Within Meep, on r2SCAN+U with the gap of HSE06, Ni4CoO8 in R-3m is found to have a wire-grid PER at 365 nm of 28.1 dB and a wire grid polarizer transmission (365 nm) of 65 %.
TiTaRu4GaGe in P4/mmm was studied in DFT-HSE06, where its heat of formation equals -0.90 eV/atom.
Within r2SCAN+U, FeAlBP3O12 in P-3, trigonal is found to have an elastic shear modulus of 55 GPa and an elastic modulus (E) of 134 GPa.
barium hexafluoroiridate(IV) in R-3, rhombohedral was studied in DFT-r2SCAN, where its mean atomic volume equals 14.3 Å³/atom. Measurements on it find a volume of 14.38 Å³/atom (293 K, diffraction).
Within DFT-r2SCAN, Ti6Si2B in P-62m, hexagonal is found to have an elastic shear modulus of 112 GPa and an elastic modulus (E) of 271 GPa.
Within DFT-r2SCAN, TaMo3 in Immm is found to have a heat of formation of -0.13 eV/atom.
Within DFT-r2SCAN, Zn2Al2SnAs4Se in I-4m2 is found to have a net magnetization of 0.00 μB per atom.
The (213) surface of BeGeAs2 in I-42d was studied in r2SCAN+rVV10 (remark: may be polar), where its surface formation energy equals 1.21 J/m^2.
Within BSE on r2SCAN, GaPO3ClF in P3, trigonal is found to have a fluorine K-edge XANES linear dichroic signal of 4.39 Mb and an energy of the first F K-edge peak below the conduction band minimum (BSE) of 2.4 eV.
Within DFT-r2SCAN, the (11-22) rhodium monoboride surface in P-6m2, hexagonal is found to have a surface formation energy of 1.61 J/m^2.
Within DFT-r2SCAN, CaLaRu in P4/mmm is found to have a heat of formation of -0.02 eV/atom.
Within r2SCAN+DMFT at 600 K with a fixed double counting, K3BaMn6Ga2As8 in P-3m1, trigonal (double counting: fixed, bands: r2scan, kelvin: 600) is found to have a relative change in ρ at one-tenth of the assumed scattering rate of 4 %, a DMFT power factor in the paramagnetic state at 600 K of 3.3 μW/(cm K²) and a paramagnetic DMFT electronic thermal conductivity at 600 K of 1.0 W/mK.
CdZnGa3As3S2 in Pmn2_1, orthorhombic was studied in DFT-r2SCAN, where its heat of formation equals -0.61 eV/atom.
Sc2VMoC4 in R-3m, rhombohedral was studied in DFT-r2SCAN, where its elastic shear modulus equals 161 GPa and its elastic modulus (E) equals 391 GPa.
Within DFT-HSE06, AgTa3O8 in Ibam, orthorhombic is found to have a heat of formation of -2.58 eV/atom.
Within r2SCAN+rVV10, Rb3AgAu3 in Cmcm is found to have a mean atomic volume of 30.8 Å³/atom.
Within DFT-r2SCAN, LiHfCdB3 in P-3m1 is found to have a heat of formation of -0.62 eV/atom.
Within r2SCAN with the coupling to phonons, VTc4Si3 in I4/mcm, tetragonal (spin-orbit: if heavy) is found to have a γ (r2SCAN, with SOC correction if any) of 41.60 mJ/(mol K²).
Mg2ZnF6 in Pnnm, orthorhombic (temperature: 300) was studied in DFT-r2SCAN, where its largest principal value of the r2SCAN BTE lattice thermal conductivity tensor at 300 K equals 13.99 W/mK, its average lattice thermal conductivity κL at 300 K without isotope scattering (Boltzmann transport equation, r2SCAN) equals 9.68 W/mK, its 4-phonon to total scattering rate ratio for heat-carrying modes (phonon BTE, r2SCAN, 300 K) equals 8.0 %, its Λ at κ_cum/κL = 0.5 (r2SCAN phonon BTE, 300 K) equals 18.3 nm, its κL along a at 300 K (BTE, r2SCAN) equals 6.42 W/mK and its κph(300 K) parallel to b from the Peierls–Boltzmann equation at the r²SCAN level equals 8.30 W/mK.
triiron tetraoxide in P4_1, tetragonal was studied in r2SCAN+U, where its maximum atomic magnetic moment μ_max equals 3.92 Bohr magnetons, its magnetic polarization J equals 0.62 T and its energy gain of the FM state over the most stable alternative spin configuration equals -201 meV per magnetic atom. Experimentally, Fe3O4 (Fd-3m) has an ordered moment of 3.82 μB (for Fe, A site, polarized neutron diffraction). Experimentally, Fe3O4 (spinel, Fd-3m) has a saturation magnetisation of 0.592 T (single crystal, 298 K).
Within AMSET without the carriers' screening of phonons (r2SCAN's bands fitted to HSE06's, with spin-orbit coupling), AgCuMgGeTe4 in I-4, tetragonal (temperature: 900, bands: hse06, carriers: electrons, doping: 19) is found to have an AMSET-calculated electron mobility μe at 900 K of 48 cm² V⁻¹ s⁻¹, an electron mobility μe at 900 K along the second-highest-mobility axis (AMSET) of 52 cm² V⁻¹ s⁻¹, a fraction of electron scattering due to polar phonons in the pure crystal at 900 K of 78 %, a Fröhlich scattering rate for electrons in the pristine material at 900 K of 54.8 per ps, a μn from AMSET at 900 K and 10¹⁹ electrons/cm³ of 37 cm² V⁻¹ s⁻¹ and an electron conductivity σn at 900 K (10¹⁹ electrons/cm³, AMSET) of 59 S/cm.
Within DFT-r2SCAN, Li12Mg5Al12 in I-43m, cubic is found to have a heat of formation of -0.09 eV/atom.
As2Te2Se in P2_1/c, monoclinic (temperature: 600, bands: hse06, carriers: electrons, doping: 19) was studied in r2SCAN's bands fitted to HSE06's (with spin-orbit coupling), where its HSE06+SOC band gap of the bands used equals 1.38 eV.
Within HSE06 with spin-orbit coupling where it matters, at 300 K, ScAlCO in R-3m, rhombohedral is found to have a density of states effective mass for electrons mde with the HSE06 hybrid functional of 1.61 mₑ.